Simulation summary

We ran HSE on Pb2Zn3S4Se (R3m) and found that its calculated energy gap is 1.0 eV.
When ZrCl4 (zirconium tetrachloride) (P2/c) (ε_[010] = -3%, uniaxial) is calculated with PBE+D3(BJ), the calculated minimum direct energy gap is 3.517 eV.
When strontium zirconium titanium oxide (Sr4ZrTi3O12) (Pmmm) (under an applied pressure of 2 GPa) is calculated with GGA-PBEsol, the longest Ti–neighbour distance in the first coordination sphere is 1.981 Å and the volume strain ε_V is -1.091 %.
We ran r²SCAN on BaZnOS (barium zinc oxysulfide) (Cmcm) (ε_[100] = -2%, uniaxial) and found that its E_strained − E_unstrained is 2.630 meV per atom and its uniaxial normal stress (compression negative) is -2.165 GPa.
We ran PET-OMAD-S (machine-learned potential) on GeSi5 (C2/m) (ε_[010] = -2%, uniaxial) and found that its V/N is 20 Å3/atom.
We ran PET-OMAD-S (machine-learned potential) on cadmium indium aluminum oxide (CdInAlO4) (R3m) (ε_[0001] = -1%, uniaxial) and found that its E_strained − E_unstrained is 0.714 meV per atom and its uniaxial normal stress (compression negative) is -1.884 GPa.
When LiAgIn2Te4 (I-4) is calculated with PET-OMat-S (machine-learned potential) (remark: without LO-TO splitting), the highest-frequency Γ mode without LO–TO splitting is 292 cm-1.
When lead tin titanium oxide (Pb2SnTiO6) (P4/mmm) is calculated with MACE-MPA-0+D3(BJ) (machine-learned potential), the lowest Γ-point phonon frequency excluding acoustic modes (imaginary reported as negative) is -145.6 cm-1.
We ran PET-OMAD-S (machine-learned potential) on Ge3Si5 (Cm) (ε_[100] = +2%, uniaxial) and found that its V/N is 21 Å3/atom.
When bismuth iron aluminum oxide (BiFe2AlO6) (R3) is calculated with PET-OMat-S (machine-learned potential), the V/N is 11 Å3/atom.
We ran GGA-PBE on tantalum niobium carbide (Ta2Nb4C3) (Cm) (remark: doubtful: it includes the strain energy of another functional's geometry) and found that its ΔE_f is -0.6 eV/atom.
We ran GGA-PBE on LiHTaNbO6 (R3) and found that its calculated minimum direct energy gap is 3.214 eV.
We ran r2SCAN+rVV10 on tin platinum sulfide (SnPtS4) (P-3m1) (remark: without LO-TO splitting) and found that its highest-frequency Γ mode without LO–TO splitting is 363 cm-1.
We ran GGA-PBE on tetragonal barium titanate (P4mm) (under biaxial strain of +3% in the (110) plane) and found that its a is 4.031 Å, its c lattice constant is 4.354 Å, its crystal density is 5.479 g/cm3, its average nearest-neighbor distance is 2.092 Å, its distance from barium to the closest atom in its first coordination shell is 2.806 Å and its longest Ba–neighbour distance in the first coordination sphere is 3.102 Å. Experiment gives unstrained BaTiO3 (P4mm) a = 4.01 Å. Experiment gives unstrained BaTiO3 (perovskite, P4mm) a density of 6.02 g/cm³.
When InGaPSb (P3m1) (under biaxial strain of -0.8% in the (0001) plane) is calculated with GGA-PBE, the a is 4.239 Å, the c lattice constant is 7.197 Å, the crystal density is 5.000 g/cm3, the average nearest-neighbor distance is 2.585 Å, the distance from phosphorus to the closest atom in its first coordination shell is 2.534 Å and the longest P–neighbour distance in the first coordination sphere is 2.573 Å.
We ran GGA-PBE on rhombohedral germanium telluride and found that its total energy with respect to the NaCl-type structure is -18.92 meV per atom.
We ran HSE on LuVHg (Fmm2) (-3% biaxial strain in the (010) plane) and found that its maximum site-projected spin moment is 2.897 μ_B.
When neodymium iridium boride (NdIr3B2) (P6/mmm) is calculated with MACE-MPA-0 (machine-learned potential), the V/N is 14 Å3/atom.
We ran GGA-PBE on Ag2In intermetallic (Pmm2) (under biaxial strain of +1.2% in the (100) plane) and found that its electronic density of states near the Fermi level (within about 0.4 eV) is 0.299 states/eV per atom and its average in-plane normal stress (+ tensile, − compressive) is 1.187 GPa.
When Ti2MoN3 (Immm) (at 8 GPa) is calculated with GGA-PBEsol, the electronic density of states near the Fermi level (within about 0.2 eV) is 0.441 states/eV per atom.
We ran GGA-PBEsol on SnSiC2 (P-4m2) (-1.5% biaxial strain in the (110) plane) and found that its strain perpendicular to the (110) plane is 1.218 %.
We ran PET-OMAD-S (machine-learned potential) on hcp magnesium (P6_3/mmc) (under biaxial strain of +1.5% in the (10-10) plane) and found that its E_strained − E_unstrained is 2.018 meV per atom and its average in-plane normal stress (+ tensile, − compressive) is 0.947 GPa.
We ran r²SCAN on Au2HgSiTe4 (I-42m) and found that its B_0 is 52 GPa.
We ran GGA-PBEsol on fluorite-type Al2Cu (Fm-3m) and found that its V/N is 16 Å3/atom. Experiment gives Al2Cu (I4/mcm) a volume of 14.96 Å³/atom (diffraction).